DFT results

monoclinic FeRuTe4 [P2/m, no. 10] (+2% uniaxial strain along [010], other dimensions held) was studied in MACE-MPA-0 (machine-learned potential) (remark: without LO-TO splitting), where its highest phonon wavenumber at q = 0 (without LO–TO splitting) equals 231 cm-1.
monoclinic Ge4Ni3Pd [Pm, no. 6] was studied in GGA-PBE, where its unit-cell parameter a equals 5.506 Å, its length of lattice vector b equals 3.517 Å, its length of lattice vector c equals 5.981 Å, its crystal density equals 8.216 g/cm^3, its mean nearest-neighbour (NN) spacing equals 2.396 Å and its β (conventional cell) equals 90.22 deg.
BaFe2PAs [I4mm] (+3% biaxial strain in the (110) plane) was studied in GGA-PBEsol, where its density of states N(E) averaged over approximately EF ± 0.2 eV equals 0.602 states/eV per atom, its strain energy per atom equals 17.60 meV/atom and its half-trace of the in-plane stress tensor (compression negative) equals 4.973 GPa.
Within r²SCAN, trigonal Cu7MgS6Se2 [P3m1, no. 156] is found to have a formation energy from the elements of -0.40 eV per atom.
Within LDA, tetragonal Pb2SSe [P4/nmm, no. 129] (remark: doubtful: it includes the strain energy of another functional's geometry) is found to have a formation energy from the elements of -0.55 eV per atom.
Pt [Fm-3m] was studied in LDA, where its V/N equals 14.8 Å^3/atom. When it is measured, the volume is 15.09 Å³/atom (diffraction).
tetragonal Al2LaO6Sc [I-42m, no. 121] was studied in WC (remark: doubtful: it includes the strain energy of another functional's geometry), where its formation energy from the elements equals -3.47 eV per atom.
monoclinic AlGaN2O8 [C2, no. 5] was studied in GW (G0W0 from PBE), where its computed bandgap energy equals 6.99 eV.
Within PBE+D3(BJ), trigonal Hf2Se6Zr [P-3m1, no. 164] (-0.8% biaxial strain in the (0001) plane) is found to have a lattice strain Δd/d0 of the (0001) planes of 0.303 %.
monoclinic O6ScY3 [Cm, no. 8] was studied in GGA-PBE, where its crystal density equals 5.085 g/cm^3, its mean nearest-neighbour (NN) spacing equals 2.183 Å, its unit-cell parameter a equals 13.04 Å, its length of lattice vector b equals 3.695 Å, its length of lattice vector c equals 6.120 Å and its β (conventional cell) equals 115.5 deg.
Within r²SCAN, TaP [I41md] is found to have a C44 of 120.7 GPa, a Poisson's ratio (Voigt–Reuss–Hill average) of 0.255, a polycrystalline P-wave velocity of 5.854 km s⁻¹, an aggregate shear-wave velocity VS of 3.358 km s⁻¹ and a θD^el of 443.1 K.
Within SevenNet-l3i5 (machine-learned potential), orthorhombic Hg3Mg2Se5 [Imm2, no. 44] is found to have a softest optical mode frequency at q = 0 (negative if unstable) of 24.03 cm-1.